According to revPBE, CeRhAs (Pnma, #62) has an isotropic shear modulus of 29.0 GPa, an isotropic Young's modulus of 79.2 GPa, an isotropic Poisson's ratio of 0.365, an elastic constant C11 of 103 GPa, an elastic constant C12 of 53.5 GPa and an elastic constant C13 of 72.3 GPa.
At the BEEF-vdW level, CaCu5-type LaNi5 (P6/mmm) shows an isotropic shear modulus of 55.5 GPa, an isotropic Young's modulus of 145 GPa, an isotropic Poisson's ratio of 0.306, an elastic constant C11 of 189 GPa, an elastic constant C12 of 97.7 GPa and an elastic constant C13 of 78.8 GPa. In the lab, LaNi5 (P6/mmm) shows a shear modulus of 62.34 GPa (polycrystal, 0 K, resonant ultrasound), a Young's modulus of 162.8 GPa (0 K, resonant ultrasound), a Poisson's ratio of 0.31 (ultrasound), a C11 of 190 GPa (hexagonal), a C12 of 96.9 GPa (hexagonal) and a C13 of 84.8 GPa (hexagonal).